Calculated properties

| compound | symmetry | system | theory | remark | result | lab value |
|---|---|---|---|---|---|---|
| RhBO3 | R-3c | Pb substituting for Rh, 1 in 8 | DFT (r2SCAN) | - | a-axis length 4.707 Å; c-axis length 14.78 Å; average distance from the impurity site to the 6 nearest atoms 2.280 Å; relative change in mean atomic volume 4.635 % | - |
| Zr2PtGa2 | P4/mbm | - | DFT (r2SCAN) | - | a-axis length 6.513 Å; c-axis length 4.201 Å | - |
| Pt5SSe5Te4 | P3m1 | P substituting for Se (site 2 of 5), 1 in 15 | r²SCAN+D3(BJ) | - | a-axis length 3.841 Å; c-axis length 25.85 Å; average distance from the impurity site to the 3 nearest atoms 2.419 Å; relative change in mean atomic volume -0.371 % | - |
| Cs2AgAuCl6 | I4/mmm | - | hybrid DFT (HSE06) | - | a-axis length 7.472 Å; c-axis length 11.45 Å; volumetric mass density 4.070 g/cm³; ⟨dNN⟩ 2.621 Å; separation of the closest pair of atoms 2.305 Å | a = 7.38, c = 11.01 Å (tetragonal perovskite superlattice) |
| Mg2SnSiAs4 | I-4 | indium substitutional on magnesium (site 2 of 2), 1 in 10 | DFT (r2SCAN) | - | a-axis length 5.982 Å; c-axis length 11.49 Å; average distance from the impurity site to the 4 nearest atoms 2.684 Å; relative change in mean atomic volume 0.908 % | - |
| Au8In3 | C2/m | - | DFT (r2SCAN) | - | a-axis length 9.504 Å; lattice constant b 4.081 Å; c-axis length 10.87 Å | - |
| Ta2Nb2CN3 | Cm | - | DFT (PBEsol) | - | a-axis length 12.11 Å; lattice constant b 2.983 Å; c-axis length 5.164 Å; conventional unit-cell parameter β 115.2 deg | - |
| Ca2Pd2Cu | C2/m | nickel substitutional on palladium, 1 in 12 | DFT (r2SCAN) | - | a-axis length 7.013 Å; lattice constant b 8.569 Å; c-axis length 4.267 Å; average distance from the impurity site to the 10 nearest atoms 2.834 Å; relative change in mean atomic volume -0.836 % | - |
| Hf4C2AsS | P-6m2 | - | DFT (r2SCAN) | - | a-axis length 3.406 Å; c-axis length 12.21 Å | - |
| CsZnBr3 | C2/m | - | hybrid DFT (HSE06) | - | a-axis length 12.75 Å; lattice constant b 10.29 Å; c-axis length 5.887 Å; volumetric mass density 3.769 g/cm³; ⟨dNN⟩ 2.673 Å; conventional unit-cell parameter β 91.75 deg | - |
| 2H-TaS2 | - | - | r²SCAN+D3(BJ) | - | a-axis length 3.319 Å; c-axis length 12.10 Å | a = 3.315, c = 12.1 Å (2H(a)) |
| D0c Pt3Al | - | tungsten substitutional on platinum (site 1 of 2), 4.17% W | DFT (r2SCAN) | - | a-axis length 5.523 Å; c-axis length 7.773 Å; average distance from the impurity site to the 12 nearest atoms 2.760 Å; relative change in mean atomic volume 0.429 % | - |
| Hf3Zr2C2N3 | R3m | - | DFT (r2SCAN) | - | a-axis length 3.253 Å; c-axis length 39.82 Å | - |
| Ta2Si | I4/mcm | lead substitutional on tantalum, 1 in 16 | DFT (r2SCAN) | - | a-axis length 6.217 Å; c-axis length 5.051 Å; average distance from the impurity site to the 15 nearest atoms 3.073 Å; relative change in mean atomic volume 1.614 % | - |
| MnRh4NiGa2 | P4/mmm | zinc substitutional on nickel, 1 in 4 | DFT (r2SCAN) | - | a-axis length 4.231 Å; c-axis length 5.976 Å; average distance from the impurity site to the 8 nearest atoms 2.593 Å; relative change in mean atomic volume 0.234 % | - |
| BaNbP2O8 | C2/m | sulfur substitutional on oxygen (site 2 of 3), 1 in 24 | DFT (r2SCAN) | - | a-axis length 8.586 Å; lattice constant b 5.334 Å; c-axis length 7.886 Å; mean dopant–nearest-neighbour distance 1.986 Å; relative change in mean atomic volume 2.578 % | - |
| V6IrAl | Pm-3 | silver substitutional on iridium, 1 in 4 | DFT (r2SCAN) | - | a-axis length 4.775 Å; average distance from the impurity site to the 12 nearest atoms 2.716 Å; relative change in mean atomic volume 0.921 % | - |
| BaPdPb3 | Fmm2 | - | DFT (r2SCAN) | - | a-axis length 7.219 Å; lattice constant b 7.226 Å; c-axis length 11.53 Å; volumetric mass density 9.559 g/cm³; ⟨dNN⟩ 2.947 Å; average nearest-neighbor distance around Ba (CN = 17) 3.872 Å | - |
| cubic Laves phase YbCo2 | - | - | DFT (PBEsol) | doubtful | a-axis length 6.881 Å | a = 7.115 Å (powder X-ray diffraction) |
| Rb4CdP2 | R-3m | - | DFT (r2SCAN) | - | a-axis length 5.960 Å; c-axis length 27.77 Å | - |
| Tl3SeF | P21/m | - | DFT (r2SCAN) | - | a-axis length 7.752 Å; lattice constant b 4.266 Å; c-axis length 8.822 Å; volumetric mass density 8.143 g/cm³; ⟨dNN⟩ 2.772 Å; conventional unit-cell parameter β 96.27 deg | - |
| MnSn4 | Fmmm | - | DFT (PBEsol) | - | a-axis length 6.218 Å; lattice constant b 6.275 Å; c-axis length 12.19 Å | - |
| HgZn4Te5 | I-4m2 | - | hybrid DFT (HSE06) | - | a-axis length 4.404 Å; c-axis length 31.16 Å; volumetric mass density 6.044 g/cm³; ⟨dNN⟩ 2.683 Å; separation of the closest pair of atoms 2.664 Å | - |
| BaIr | R-3m | - | DFT (r2SCAN) | - | a-axis length 4.393 Å; c-axis length 26.35 Å | - |